Simulation summary

Q: What does HSE give for Ba2La2O2SeS2 [C2/m]?
A: The volume is 27 Å³ per atom.

Q: What does r2SCAN+D3(BJ) give for Mg2PN3 [Cmc21] (uniaxial strain ∥ [001]: -0.5%)?
A: The computed energy gap is 4.4 eV.
Measurements on unstrained Mg2PN3 (Cmc21) find a band gap of 5.3 eV (powder, N K-edge X-ray emission and absorption spectroscopy).